Simulation summary

Formula	Symmetry	System	experimental value	Method	Remark	Result
Na2LiRhCl6	R3	-0.8% uniaxial strain along [0001]	-	r2SCAN	without LO-TO splitting	top optical phonon 322 cm⁻¹
ScNaF4	P4/mmm	-	-	r2SCAN	doubtful	hole mass (harmonic mean over directions) 2.227 m_e
MgScZn	P-62m	-	-	BEEF-vdW	-	volume 20.2 Å³ per atom
ordered Cd0.5Zn0.5S0.75Se0.25	Cmm2	+3.6% uniaxial strain along [010]	-	MACE-MPA-0 (machine-learned potential)	-	energy relative to the unstrained cell 5.449 meV/atom; uniaxial stress, positive in tension 2.007 GPa
LuBO3	Pmmn	-	-	r2SCAN	-	bulk modulus 153 GPa
CaSrGe	F-43m	-	-	PBEsol	without LO-TO splitting	top optical phonon 157 cm⁻¹
TiAgInSn	Pmmm	-	-	PBEsol	-	resistivity at 300 K 19.1 μΩ cm
NaYSeTe	I2_12_12_1	-	-	PBEsol	-	energy of formation -1.24 eV per atom
CdGaAsSe	R3m	-	-	PBEsol	without LO-TO splitting	top optical phonon 247 cm⁻¹
CuAgAl2Br8	C2	-	-	PBEsol	doubtful: it relaxed to a cell whose proportions differ from the given one's by over 8%	theoretical band gap 2.28 eV
MgCdSi2As4	I-4	-	-	r2SCAN	-	hole mass (harmonic mean over directions) 0.248 m_e; shear modulus (Hill average) 33.74 GPa; Young's modulus (Hill average) 86.80 GPa; highest zone-centre vibration of the computed cell 390.4 cm⁻¹; energy of mixing from MgSiAs2 and CdSiAs2 in the I-42d structure -1.767 meV/atom; Poisson's ratio (Hill average) 0.286
Cs2RbInF6	R-3	-	-	SevenNet-0 (machine-learned potential)	without LO-TO splitting	top optical phonon 456 cm⁻¹
InFeB2O6	R-3	-	-	PBEsol	not the ground state	volume 9.7 Å³ per atom
TaIr2Cu	I4/mmm	-0.8% biaxial strain in the (001) plane	-	OFR2	-	density of states within about 0.2 eV of the Fermi level 0.538 states/eV per atom; mean Fermi velocity 5.375 10⁵ m/s; energy relative to the unstrained cell 1.464 meV/atom; mean in-plane stress, positive in tension -1.951 GPa
ordered KNaSe0.5Te0.5	P4mm	-	-	HSE06	-	theoretical smallest direct gap 2.750 eV
CdSn3TeSSe2	Amm2	on the lattice of CdZn3TeSSe2	-	r2SCAN	-	theoretical band gap 0.00 eV
AgCuAl2	I-4m2	-	-	PBEsol	-	resistivity at 300 K 8.8 μΩ cm
TiNb2Sb	Ama2	-	-	PET-OMat-S (machine-learned potential)	-	energy of formation -0.32 eV per atom
ordered In0.25Al0.75S	P6_3mc	-	-	r2SCAN+D3(BJ)	-	mean electron mass 0.59 electron masses
Na2ZnSiS2Se2	Fmm2	+2.4% biaxial strain in the (010) plane, other dimensions held	-	SCAN0	-	theoretical band gap 2.92 eV
ordered In0.4Ga0.6Sb0.4As0.6	Imm2	-	-	r2SCAN	-	energy of formation -0.30 eV per atom
ordered ZrS0.5Se0.5Te	Pm	-	-	HSE06+D3(BJ)	-	density of states within about 0.2 eV of the Fermi level 0.093 states/eV per atom
YCl	R-3m	-	-	PBEsol	doubtful: a missing or small moment may come from starting with too little spin, or none	density of states within about 0.2 eV of the Fermi level 1.648 states/eV per atom; mean Fermi velocity 0.790 10⁵ m/s
Ti2Ta3	R-3m	-	-	OFR2	-	density of states within about 0.2 eV of the Fermi level 1.710 states/eV per atom
cubic BaF2	Fm-3m	+1.6% biaxial strain in the (110) plane	unstrained BaF2 (fluorite, Fm-3m): highest zone-centre phonon 240.9 cm⁻¹ (single crystal, 300 K, Raman spectroscopy)	PET-OMat-S (machine-learned potential)	without LO-TO splitting	top optical phonon 233 cm⁻¹
ordered Sn0.25Ge0.75Se0.25Te0.75	Pm	-1.5% biaxial strain in the (001) plane, other dimensions held	-	HISS	-	theoretical band gap 0.47 eV
Mg2HfGeSe6	R3	-	-	LDA	doubtful: it includes the strain energy of another functional's geometry	energy of formation -0.86 eV per atom
CaMo2O4	I41/amd	+2.4% uniaxial strain along [100]	-	PBEsol	-	largest spin moment on one atom 1.132 μB; energy relative to the unstrained cell 6.532 meV/atom; uniaxial stress, positive in tension 7.642 GPa
CdAu2Al	P4/mmm	-	-	HSE06	-	theoretical band gap 0.00 eV
GaAlO3	Cm	-	-	r2SCAN	-	mean distance from the O site to its first shell of neighbours 1.841 Å
Nb2Pd	I4/mcm	-	-	r2SCAN	doubtful	resistivity from phonons at 300 K (in the basal plane) 121.0 μΩ cm; resistivity from phonons at 300 K (along c) 79.78 μΩ cm; electron-phonon coupling constant λ 1.200; electrons' mean free path at 300 K 1.320 nm
Al3PSb2	I-4m2	-4.5% biaxial strain in the (001) plane	-	B3PW91	-	theoretical band gap 1.61 eV